DFT results

| Crystal | Symmetry | measured | Method | Remark | Formation enthalpy [eV/atom] |
|---|---|---|---|---|---|
| monoclinic titanium platinum ruthenium silicide Ti₄Pt₃RuSi₈ | Pm | - | r2SCAN | - | -0.5 |
| C14 YOs2 | P63/mmc | formation enthalpy = -74.4 kJ/mol (powder, direct synthesis calorimetry at 1473 K) | AM05 | doubtful: it includes the strain energy of another functional's geometry | -0.2 |
| trigonal cadmium zinc iodide Cd₂ZnI₆ | P3̄m1 | - | PET-OMAD-S+D3(BJ) (machine-learned potential) | - | -0.9 |
| BaCaSn2O6 | P4/mmm | - | PBE | - | -2.1 |
| Y2InAs3 | P-6m2 | - | PET-MAD-S 1.6 (machine-learned potential) | - | -1.1 |
| orthorhombic barium tin zirconium oxide BaSnZr₂O₆ | Pmm2 | - | r2SCAN | doubtful: it includes the strain energy of another functional's geometry | -3.1 |
| trigonal InGa₂N₂Sb | P3m1 | - | PBEsol | - | -0.3 |
| rhombohedral yttrium lead tin oxide Y₂PbSnO₆ | R32 | - | r2SCAN | doubtful: it includes the strain energy of another functional's geometry | -2.5 |
| Al4TeSeS2 | P3m1 | - | PBE+D3(BJ) | - | -0.6 |
| hexagonal zirconium aluminum indium carbide ZrAlInC | P6̄m2 | - | PET-OMat-S (machine-learned potential) | - | -0.3 |
| orthorhombic cesium barium vanadium fluoride CsBaVF₇ | Cmcm | - | PBE+U | - | -3.4 |
| trigonal titanium molybdenum carbide TiMoC | P3m1 | - | SevenNet-l3i5 (machine-learned potential) | - | -0.5 |
| calcite-type InBO3 | R-3c | - | PBEsol | doubtful: it includes the strain energy of another functional's geometry | -2.1 |
| tetragonal lead titanium niobium oxide Pb₂TiNbO₆ | P4/mmm | - | PBE | doubtful: it includes the strain energy of another functional's geometry | -2.2 |
| HfPtSe4 | P2/m | - | PET-MAD-S 1.6 (machine-learned potential) | doubtful: it includes the strain energy of another functional's geometry | -0.9 |
| ZrHfTi2Si4 | Pmmm | - | BLYP | doubtful: it includes the strain energy of another functional's geometry | -0.3 |
| CdMg3Te4 | Cm | - | LAK | doubtful: it includes the strain energy of another functional's geometry | -0.9 |
| orthorhombic indium aluminum arsenide In₂AlAs₃ | Imm2 | - | MACE-MPA-0 (machine-learned potential) | - | -0.3 |
| monoclinic lithium silver bromide Li₂AgBr₃ | C2/m | - | SevenNet-0+D3(BJ) (machine-learned potential) | - | -1.3 |
| orthorhombic GeZrS₃O | Amm2 | - | PBE | - | -1.0 |
| tetragonal silver strontium arsenide AgSrAs | P4₂/mmc | - | r2SCAN | doubtful: it includes the strain energy of another functional's geometry | -0.7 |
| tetragonal BaZn₂Ga₂ intermetallic | P4/nmm | - | rSCAN | doubtful: it includes the strain energy of another functional's geometry | -0.3 |
| ScInN2 | Pmm2 | - | PBE | doubtful: it includes the strain energy of another functional's geometry | -0.9 |
| orthorhombic zirconium chromium germanide ZrCrGe₂ | Immm | - | PBE | - | -0.5 |